Compound & Symmetry & Case & Theory & Remark & net magnetic moment μ [μ_B/atom] & experiment \\
\hline
Mo3S4Se2 & #8 & at the lattice parameters of Hf3S4Se2 & rVV10 & - & 0.16 & - \\
yttrium cobalt telluride (Y2Co2Te) & #187 & - & HSEsol & - & 0.54 & - \\
EuNiZnAl2 & Fmm2 & - & PBEsol+U & - & 1.42 & - \\
CoCu5 & P4/mmm & +0.75% uniaxial strain along [001] & GGA-PBEsol & - & 0.27 & - \\
L10 FePt & #123 & 12 GPa & r2SCAN+SOC & - & 1.74 & FePt (P4/mmm) at ambient pressure: net moment 1.7 μB/atom \\
magnesium copper vanadium telluride (MgCu2VTe4) & #121 & - & HSE & - & 0.13 & - \\
α-Sr2VO4 & #139 & biaxially strained by +3% in the (001) plane & optB88-vdW & - & 0.12 & - \\
LaMnGa intermetallic & #129 & - & PBEsol+SOC & not the ground state & 0.82 & - \\
BaNi3Ag2 intermetallic & #191 & at the lattice parameters of BaPt3Ag2 & r²SCAN & - & 0.31 & - \\
Ni8Sn intermetallic & #139 & biaxially strained by +1.5% in the (001) plane & r²SCAN & - & 0.46 & - \\
HfMnAu4 & C2/m & - & HSE & - & 0.77 & - \\
Ti3Cu4 intermetallic & #139 & - & PBEsol+SOC & - & 0.05 & - \\
vanadium rhodium silicide (V2RhSi2) & #127 & at the lattice parameters of Ti2RhSi2 & OFR2 & - & 0.53 & - \\
cesium vanadium sulfide (CsVS2) & #15 & - & HSE & - & 0.00 & - \\
Fe2Co3Ni intermetallic & #12 & - & PBEsol+SOC & - & 1.75 & - \\
KLa2FeO6 & R-3 & - & r²SCAN & - & 0.30 & - \\
BaSrLaRuO6 & #146 & +3% [11-20] uniaxial strain & GGA-PBEsol & not the ground state & 0.30 & - \\
Cu8Co intermetallic & #139 & at the lattice parameters of Cu8Al & r²SCAN & - & 0.20 & - \\
Co2MnIn & Fm-3m & - & LDA & - & 1.04 & - \\
MnGaSn intermetallic & #107 & biaxially strained by +0.5% in the (001) plane & HISS & - & 0.00 & - \\
Ba2LaRuO6 & R-3 & +2% uniaxial strain along [11-20], other dimensions held & GGA-PBEsol & not the ground state & 0.30 & - \\
RhNiCu2 intermetallic & #225 & - & GGA-PBEsol & - & 0.32 & - \\
GdScO2 & R-3m & at 8 GPa & r2SCAN50 & - & 1.75 & - \\
chromium iron cobalt silicide (CrFeCoSi) & #216 & - & MS2 & doubtful & 0.75 & CrFeCoSi (alloy, Fm-3m): saturation moment per atom 0.705 μB (saturation magnetization) \\